DFT results

formula, symmetry, case, method, remark, result, observed
L12 Au3Cu, -, (111) plane strained biaxially by +2%, PET-MAD-S 1.6 (machine-learned potential), -, strain energy 5.333 meV atom⁻¹; average in-plane stress (σxx + σyy)/2 (tensile > 0) 2.579 GPa, -
Zr4Co3NiSi4, Pm, -, PBEsol, -, mean density of states in a window of roughly ±0.4 eV centred on EF 0.705 states/eV per atom, -
AgCoRhF6, P312, -, PBEsol, -, cell volume per atom 13.9 Å3/atom, -
PdNi2Zn, No. 123, -, PBEsol, -, crystal density 9.928 g/cm3; mean nearest-neighbour distance 2.548 Å; cell length a 3.603 Å; c lattice constant 3.726 Å; mean distance between the zinc site and the 12 closest atoms 2.577 Å, -
Cu4I3Cl, P-43m, -1% biaxial strain in the (001) plane, r²SCAN, -, CBM effective mass 0.21 m_e, -
Co4PdPt, No. 8, NSP calculation, r²SCAN, -, cell volume per atom 11.8 Å3/atom, -
Cd4HgO5, No. 12, (001) plane strained biaxially by +2.4%, PBEsol, "doubtful: the average over energy may be far from the value at the Fermi level itself, and can even change the other way", mean density of states in a window of roughly ±0.2 eV centred on EF 0.229 states/eV per atom, -
Ti3Co2Au3, No. 189, sheared by +2.25% between the [11-20] and [0001] axes, r²SCAN, -, mean nearest-neighbour distance 2.564 Å; distance from titanium to the closest atom in its first coordination shell 2.497 Å; d_max from Ti to its first coordination shell 2.952 Å, -
GeBiSe3, No. 148, -, PBEsol+D3, -, theoretical smallest valence-to-conduction band gap at the same k-point 0.398 eV, -
Sc2Cr2CSi2, No. 12, 12 GPa, LDA, -, mean density of states in a window of roughly ±0.2 eV centred on EF 0.372 states/eV per atom, -
FeIrNiGa, No. 216, -, HSE06, doubtful, E_f -0.43 eV atom⁻¹, -
Y4Ag4Se3STe4, No. 6, -, LDA, -, theoretical E_gap 1.45 eV, -
MnS2, P-3m1, -, r2SCAN+rVV10, -, net spin moment 1.00 Bohr magnetons per atom, -
"inverse spinel iron(II,III) oxide", -, uniaxial strain ε = +1% along [110], MACE-MPA-0 (machine-learned potential), -, "strain energy -5.348 meV atom⁻¹; σ (uniaxial, tension positive) 0.675 GPa", -
Sc2SbSe, No. 59, -, optB88-vdW, -, E_f -1.34 eV atom⁻¹, -
Pb2BiNbO6, R3, -, HSE06, -, CBM effective mass 0.76 m_e, -
RuCu, No. 221, -, HSEsol, -, theoretical E_gap 0.00 eV, -
La3CdO4, No. 221, -, HSE06, doubtful: it includes the strain energy of another functional's geometry, E_f -2.38 eV atom⁻¹, -
YScGaN3, No. 44, 7.5 GPa, r²SCAN, -, cell volume per atom 11.6 Å3/atom, -
Al3O, No. 182, -, WC, doubtful: it includes the strain energy of another functional's geometry, E_f -0.64 eV atom⁻¹, -
neptunium tetrabromide, No. 141, "(100) in-plane biaxial strain of +2.25%, no out-of-plane cell relaxation", PBEsol, -, max. atomic spin moment ms 3.098 μ_B; strain energy 6.751 meV atom⁻¹; average in-plane stress (σxx + σyy)/2 (tensile > 0) 1.517 GPa, -
Mn2Ti2CSi2, I4/mmm, -, PBEsol, -, cell volume per atom 12.4 Å3/atom, -
BaNa2GeSSe3, No. 8, (001) plane strained biaxially by +2%, PBEsol, -, cell volume per atom 26.5 Å3/atom, -
ZrPtGe, No. 62, -, PET-OMat-S (machine-learned potential), -, cell volume per atom 17.4 Å3/atom, "volume 16.91 Å³/atom (295 K, diffraction)"
Hf2ZrTi3Ge2Si, No. 38, -, vdW-DF-cx, -, mean density of states in a window of roughly ±0.2 eV centred on EF 0.555 states/eV per atom, -
tetragonal strontium stannate, No. 140, 1.5 GPa, PET-OMat-S (machine-learned potential), -, cell volume per atom 13.6 Å3/atom, SrSnO3 (Pnma) at ambient pressure: volume 13.07 Å³/atom (diffraction)
Y2HfZrRh12, No. 139, -, v2-sregTM, -, theoretical E_gap 0.00 eV, -
Nb4Au, No. 69, -, PBEsol, -, mean density of states in a window of roughly ±0.2 eV centred on EF 0.874 states/eV per atom, -
KGaSiS4, No. 82, -, vdW-DF-cx, -, harmonic mean of the directional hole effective masses 1.749 m_e, -
RuCo2NiSi2, No. 156, -, PET-OMat-S (machine-learned potential), without LO-TO splitting, highest-frequency Γ mode without LO–TO splitting 364 cm-1, -
barium iron tantalate, No. 225, parallel magnetic moments, HSE06, -, theoretical E_gap 2.77 eV, -
TaCr2AlC2, P63/mmc, -, r2SCAN+rVV10, -, mean density of states in a window of roughly ±0.4 eV centred on EF 0.335 states/eV per atom; spin polarization ratio near the Fermi energy 10.66 %; max. atomic spin moment ms 1.917 μ_B, -